First-principles data

trigonal BaBi₂O₆ [#162], at 7.5 GPa
functional: HSE06@PBE
theoretical smallest direct gap: 2.941 eV
measured: BaBi2O6 (P-31m) at ambient pressure: band gap 2.6 eV (powder, 295 K, diffuse reflectance)

4H-germanium, +1% [0001] uniaxial strain
functional: HSEsol
theoretical smallest direct gap: 0.623 eV